LiAg2CoF6 in C2/m
functional: r2SCAN+U
density ρ: 5.64 g/cm3
E_compound − E_competing phases: -5 meV atom⁻¹

SbSeI in P3m1
functional: r2SCAN+rVV10
calculated Eg (direct): 1.42 eV

InGaS2 in R3m
functional: r2SCAN+rVV10
calculated EP at the smallest direct gap: 2.33 eV
calculated absorption onset relative to the band gap: 0.24 eV

RbK4BH4 in Pmmn
functional: DFT (PBEsol)
formation energy from the elements: -0.23 eV/atom

PbLaO2Cl in I4mm
functional: DFT (r2SCAN)
density ρ: 6.52 g/cm3
cohesive energy: 5.32 eV/atom

Al4P2S3 in Cc
functional: r2SCAN, averaged at 300 K
direction-averaged hole mass: 3.43 m_0

Ta2PdS6 in C2/m
functional: optB86b-vdW
calculated band gap: 0.00 eV
experiment: Ta2PdS6 (C2/m): band gap = 0.82 eV (nanostructure, 3 layers)

YGe in Pnma
functional: a learned potential, quasi-harmonic to first order, on a structure that the potential relaxed and DFT didn't
αL (directional avg., 300 K, ML potential): 9.0 ppm/K
mean linear thermal expansion coefficient from 300 to 1000 K predicted by a machine-learning potential: 9.3 ppm/K
Grüneisen γ (300 K, ML potential): 1.26
αV KT (300 K, ML potential): 2.00 MPa/K
αa(300 K) from a machine-learned interatomic potential: 8.6 ppm/K
b-axis CTE at room temperature (ML potential): 10.7 ppm/K

InBi in P4/nmm
functional: DFT (r2SCAN)
formation energy from the elements: -0.03 eV/atom

YPO4 in Cmcm
functional: DFT (r2SCAN)
optical permittivity ε_opt: 2.89
lowest optical phonon frequency at Γ: -61 cm^-1
highest phonon frequency at Γ with the non-analytical term correction: 1178 cm^-1

orthorhombic BeSiN2 in Pna21
functional: DFT (r2SCAN)
electronic contribution to the dielectric constant from r2SCAN: 4.27

Li3F2 in P-3m1, wavelength: 633, thickness: 10
functional: DFT (PBE)
colour coordinate b*: 2
C*: 2
solar absorption efficiency of a flat surface: 37 %
daylight transmission through a film of thickness 10 nm: 98 %
hyperbolic bandwidth: 2.84 eV